With PBE, we obtain for a neutral $\mathrm{Ge_{Si}}$ center (site 5 of 5) in monoclinic C3 Ge2 Si5 [Cm] (30-atom simulation cell) a largest shift of a host atom of 0.089 Å. With HSE06, we obtain for monoclinic Al1 N4 Sc3 [C2/m] a calculated band gap of 1.38 eV. With MACE-MPA-0 (machine-learned potential), we obtain for Ni3Sn4 [C2/m] a volume of 18.3 Å³/atom. When it is measured, the volume is 17.86 Å³/atom (diffraction). With r²SCAN+rVV10, we obtain for monoclinic Mo1 Pd1 Se6 Ti1 [Cm] a density of states within about 0.2 eV of the Fermi level of 0.240 states/eV per atom. Calculations on a neutral $\mathrm{V_{Mo}}$ center in tetragonal C1 Mo2 N1 Ti2 [I$\bar{4}$m2] (30-atom simulation cell) with PBEsol yield a mean outward shift of the defect site's first shell of neighbours of -0.004 Å and a largest shift of a host atom of 0.084 Å. Calculations on the rhombohedral C1 N1 Ti2(11$\bar{2}$0) surface [R$\bar{3}$m] (film thickness 9.1 Å) with PET-OMAD-S (machine-learned potential) yield a surface energy of 3.52 J/m2. With PBEsol, we obtain for the monoclinic ZrO$_2$(010) surface [P2$_1$/c] (film thickness 13.1 Å) an electron affinity of 1.59 eV. As measured, ZrO2 (phase not stated) has an electron affinity of 2.5 eV. With r2SCAN, we obtain for a neutral $\mathrm{V_{Ta}}$ center (7-fold site) in orthorhombic B4 Ta3 [Immm] (35-atom supercell, B-rich conditions) a defect formation energy of 1.21 eV. With PBE, we obtain for the rutile HfO$_2$(001) surface (film thickness 4.8 Å) an electron affinity of 2.23 eV. Experiment gives HfO2 (phase not stated) an electron affinity of 2.7 eV. Calculations on a (11$\bar{2}$0) thin film of B2 Mo1 (approx. thickness 11 Å, Cr instead of the outermost Mo) with rev-vdW-DF2 yield a density of states within about 0.2 eV of the Fermi level of 0.469 states/eV per atom, a spin polarisation near the Fermi level of 3.36 % and a largest spin moment on one atom of 1.975 μB. Calculations on orthorhombic Al3 In1 N4 [Pmmm] with PBE (remark: doubtful: it includes the strain energy of another functional's geometry) yield an energy of formation of -0.66 eV/atom. Calculations on Si substituting for P (site 2 of 2) in TaNbP2 [Pc] (25% Si) with PBEsol yield a lattice constant a of 4.724 Å, a lattice constant b of 4.726 Å, a lattice constant c of 6.128 Å, a mean distance from the doped site to its 6 nearest neighbours of 2.550 Å and a change in volume per atom of 1.655 %.